First-principles data

DFT (PBEsol) gives AlAsGa₂Se₃ (Cm, monoclinic) (remark: without LO-TO splitting) an ω_max(Γ) of 413 cm⁻¹.
PET-OMat-S (machine-learned potential) gives ordered InP₀.₅Sb₀.₅ (Cm, monoclinic) (remark: without LO-TO splitting) an ω_max(Γ) of 291 cm⁻¹.
DFT (PBEsol) predicts that SrNi₂Si (strontium nickel silicide) (Pmmn, orthorhombic) (remark: without LO-TO splitting) has an ω_max(Γ) of 403 cm⁻¹.
PET-OMat-S (machine-learned potential) gives Sc4FeRh3 (I4/mmm) (remark: without LO-TO splitting) an ω_max(Γ) of 317 cm⁻¹.
DFT (PBEsol) gives BaIrAlO6 (P312) (remark: without LO-TO splitting) an ω_max(Γ) of 738 cm⁻¹.
As measured, In0.8Ga0.2As (alloy, F-43m) has a highest zone-centre phonon of 250 cm⁻¹ (far-infrared reflectivity). DFT (PBEsol) predicts that ordered In₀.₈Ga₀.₂As (R3m, rhombohedral) (remark: without LO-TO splitting) has an ω_max(Γ) of 245 cm⁻¹.
DFT (PBEsol) predicts that Ca4Mg5Sc (P4/mmm) (remark: without LO-TO splitting) has an ω_max(Γ) of 230 cm⁻¹.
PET-OMAD-S (machine-learned potential) gives Zr₂Mo₂C₃ (zirconium molybdenum carbide) (R3m, rhombohedral) (remark: without LO-TO splitting) an ω_max(Γ) of 672 cm⁻¹.
SevenNet-0 (machine-learned potential) gives the La-Pd-Ag compound La₃Pd₂Ag (R3̄c, rhombohedral) (remark: without LO-TO splitting) an ω_max(Γ) of 128 cm⁻¹.
DFT (PBEsol) predicts that the Co-Pt-Ni compound CoPt₅Ni₆ (Immm, orthorhombic) (remark: without LO-TO splitting) has an ω_max(Γ) of 252 cm⁻¹.
SevenNet-0 (machine-learned potential) gives the Co-Pt compound Co₇Pt₃ (C2/m, monoclinic) (remark: without LO-TO splitting) an ω_max(Γ) of 215 cm⁻¹.
DFT (PBEsol) predicts that the Pd-Cu-In compound Pd₄CuIn (C2/m, monoclinic) (remark: without LO-TO splitting) has an ω_max(Γ) of 216 cm⁻¹.
PET-OMAD-S (machine-learned potential) gives Ag2PdSn (P-6m2) (remark: without LO-TO splitting) an ω_max(Γ) of 186 cm⁻¹.
PET-OMat-S (machine-learned potential) gives Y3Pt2PdIn2Sn (Amm2) (remark: without LO-TO splitting) an ω_max(Γ) of 180 cm⁻¹.
SevenNet-0 (machine-learned potential) gives Sc₂TiAs₃ (scandium titanium arsenide) (I4/mmm, tetragonal) (remark: without LO-TO splitting) an ω_max(Γ) of 227 cm⁻¹.
MACE-MPA-0 (machine-learned potential) gives Co₃Al₂Si (cobalt aluminum silicide) (P4/mmm, tetragonal) (remark: without LO-TO splitting) an ω_max(Γ) of 370 cm⁻¹.
PET-MAD-S 1.6+D3(BJ) (machine-learned potential) predicts that AsCdSbSn (Cc, monoclinic) (remark: without LO-TO splitting) has an ω_max(Γ) of 219 cm⁻¹.
DFT (PBEsol) predicts that AlP₃ (aluminum phosphide) (R3̄m, rhombohedral) (remark: without LO-TO splitting) has an ω_max(Γ) of 403 cm⁻¹.
MACE-MPA-0 (machine-learned potential) predicts that the V-Co compound VCo₈ (I4/mmm, tetragonal) (remark: without LO-TO splitting) has an ω_max(Γ) of 247 cm⁻¹.
PET-OMat-S (machine-learned potential) gives CoAlF₆ (cobalt aluminum fluoride) (R3̄, rhombohedral) (remark: without LO-TO splitting) an ω_max(Γ) of 627 cm⁻¹.
PET-OMat-S (machine-learned potential) predicts that the W-Ag compound W₅Ag₃ (Immm, orthorhombic) (remark: without LO-TO splitting) has an ω_max(Γ) of 203 cm⁻¹.
DFT (PBEsol) gives Mg5HfAu6 (C2/m) (remark: without LO-TO splitting) an ω_max(Γ) of 260 cm⁻¹.
Stillinger-Weber (force field) gives CdHg₂STe₂ (Cmc2₁, orthorhombic) (remark: without LO-TO splitting) an ω_max(Γ) of 348 cm⁻¹.
PET-OMat-S (machine-learned potential) predicts that CoPtNiSi3 (R3m) (remark: without LO-TO splitting) has an ω_max(Γ) of 380 cm⁻¹.
MACE-MPA-0 (machine-learned potential) predicts that the Mn-Fe-Co-Ni compound MnFe₂CoNi₂ (P4/mmm, tetragonal) (remark: without LO-TO splitting) has an ω_max(Γ) of 221 cm⁻¹.
DFT (PBEsol) gives RbNbS3 (Cmc21) (remark: without LO-TO splitting) an ω_max(Γ) of 445 cm⁻¹.
DFT (PBEsol) gives the Ca-Mg-Al compound Ca₃Mg₂Al₇ (C2/m, monoclinic) (remark: without LO-TO splitting) an ω_max(Γ) of 352 cm⁻¹.
PET-OMat-S+D3(BJ) (machine-learned potential) gives NaLi2LaP2 (P-3m1) (remark: without LO-TO splitting) an ω_max(Γ) of 414 cm⁻¹.
PET-MAD-S 1.6 (machine-learned potential) gives ZrPtSi (P63mc) (remark: without LO-TO splitting) an ω_max(Γ) of 331 cm⁻¹.
PET-OMat-S (machine-learned potential) predicts that the Y-Pd-Ni compound Y₄PdNi (C2/c, monoclinic) (remark: without LO-TO splitting) has an ω_max(Γ) of 172 cm⁻¹.
DFT (PBEsol) predicts that VSi2O6 (C2/c) (remark: without LO-TO splitting) has an ω_max(Γ) of 1100 cm⁻¹.
rVV10 gives ZrReS₄ (zirconium rhenium sulfide) (C2/m, monoclinic) (remark: without LO-TO splitting) an ω_max(Γ) of 375 cm⁻¹.